ordered GeSe₀.₈₇₅S₀.₁₂₅ (P1̄, triclinic)
functional: r2SCAN+D4
computed E_gap: 1.11 eV

indium niobium oxide InNbO₃ (Fd3̄m, cubic)
functional: hybrid DFT (HSE06)
computed E_gap: 0.00 eV

ThOSe (P4/nmm)
functional: DD-r2SCANH with spin-orbit coupling
computed E_gap: 1.50 eV
experimental value: band gap = 1.65 eV (single crystal, single-crystal optical absorption)

intermetallic BaNi₂Cu₃ (Cmcm, orthorhombic)
functional: DFT (r2SCAN)
computed E_gap: 0.00 eV

PtSbS (P2₁3, cubic)
functional: DFT (r2SCAN)
computed E_gap: 0.00 eV
experimental value: band gap = 0 eV (a metal, no gap)

Ba4PdO6 (R-3c)
functional: DFT (r2SCAN)
computed E_gap: 1.65 eV

Ba2NiGa (R3m)
functional: DFT (PBEsol)
computed E_gap: 0.00 eV

huntite-type YGa3(BO3)4 (R32)
functional: hybrid DFT (HSE06)
computed E_gap: 6.77 eV